Computed values

[GFN1-xTB (tight binding)] GeSi₂N₄ in Cc, monoclinic, (001) plane strained biaxially by +2%, remaining dimensions unchanged: theoretical minimum vertical band gap = 3.102 eV
[HSE06@PBE] GaAl₂BN₄ in Pmm2, orthorhombic, pressurized to 8 GPa: theoretical minimum vertical band gap = 3.318 eV
[HSE06@PBE] strontium bismuth oxide (SrBi₂O₆) in P3̄1m, trigonal: theoretical minimum vertical band gap = 2.942 eV
[GW (G₀W₀@LDA)] rutile HfO2 in P42/mnm: theoretical minimum vertical band gap = 5.857 eV; vs experiment: HfO2 (monoclinic, P21/c): smallest direct gap 5.61 eV (powder, 300 K, diffuse reflectance)
[r2SCAN+rVV10] PdN₆H₁₂O₄ in C2/m, monoclinic, (001) plane strained biaxially by +3.6%, remaining dimensions unchanged: theoretical minimum vertical band gap = 0.301 eV
[GLLB-SC] ZrTi2GeO8 in P2, +1.5% uniaxial strain along [010]: theoretical minimum vertical band gap = 4.886 eV
[DFT-HSE06] Al₂NP in P3m1, trigonal, +1% isotropic strain within the (0001) plane: theoretical minimum vertical band gap = 0.330 eV
[HSE06@PBE] Zn₂SnGeO₆ in R3, rhombohedral: theoretical minimum vertical band gap = 3.507 eV
[DFT-PBE] pyrite-type RuS₂, -3% uniaxial strain parallel to [111]: theoretical minimum vertical band gap = 0.840 eV; vs experiment: unstrained RuS2 (Pa-3): smallest direct gap 1.85 eV
[PBE0] lanthanum yttrium scandium oxide (LaYSc₂O₆) in P3̄m1, trigonal: theoretical minimum vertical band gap = 5.652 eV
[PBEsol+D3(BJ)] Al₄TeSe₂S in P3m1, trigonal: theoretical minimum vertical band gap = 1.243 eV
[DFT-HSE06] bismuth lead tantalum oxide (BiPb₂TaO₆) in Pmm2, orthorhombic: theoretical minimum vertical band gap = 2.628 eV
[HSE06@PBE] beta-HGaO₂ in Pmn2₁, orthorhombic, +1% isotropic strain within the (001) plane: theoretical minimum vertical band gap = 4.888 eV; vs experiment: HGaO2 (Pnma): band gap 4.9 eV (nanostructure, UV-vis absorption)
[DFT-HSE06] Mo2STe3 in Imm2: theoretical minimum vertical band gap = 0.983 eV
[HSE06@PBE] Al₄As₃Sb in Cm, monoclinic: theoretical minimum vertical band gap = 1.774 eV
[HSE06@PBE] corundum-type Mg₄Ta₂O₉, -1.2% isotropic strain within the (112̄0) plane: theoretical minimum vertical band gap = 6.072 eV